Simulation summary

MgTe in P4/nmm, no spin by r2SCAN+rVV10 -> formation energy from the elements -0.93 eV per atom [experiment: MgTe (P63mc): formation enthalpy = -208 kJ/mol (powder, tabulated experimental enthalpy)]
cubic CrO₆Sr₂Ti in Fm3̄m by r2SCAN+U -> formation energy from the elements -3.05 eV per atom
monoclinic lanthanum disilicate in C2/m by r2SCAN meta-GGA -> formation energy from the elements -3.26 eV per atom
orthorhombic ordered Sc₀.₂₅Ga₀.₇₅N in Pmn2₁, NM calculation by r2SCAN meta-GGA -> formation energy from the elements -0.96 eV per atom
orthorhombic MnScSi in Pnma by r2SCAN meta-GGA -> formation energy from the elements -0.68 eV per atom
Li5NbO4 in P21/m by r2SCAN meta-GGA -> formation energy from the elements -2.18 eV per atom
trigonal Au₂MoO₆Ru in P3 by r2SCAN+U -> formation energy from the elements -1.04 eV per atom
monoclinic GeIrLi₂O₆ in P2/c by r2SCAN meta-GGA -> formation energy from the elements -1.50 eV per atom
orthorhombic Se₄SnSrZn in Fdd2 by r2SCAN meta-GGA -> formation energy from the elements -1.11 eV per atom
orthorhombic Ag₂O₅Zn₂ in Pna2₁ by r2SCAN+rVV10 -> formation energy from the elements -0.76 eV per atom
CaZnOTe in P63mc by r2SCAN meta-GGA -> formation energy from the elements -1.78 eV per atom
tetragonal HgS₄Y₂ in I4̄m2 by r2SCAN+rVV10 -> formation energy from the elements -1.75 eV per atom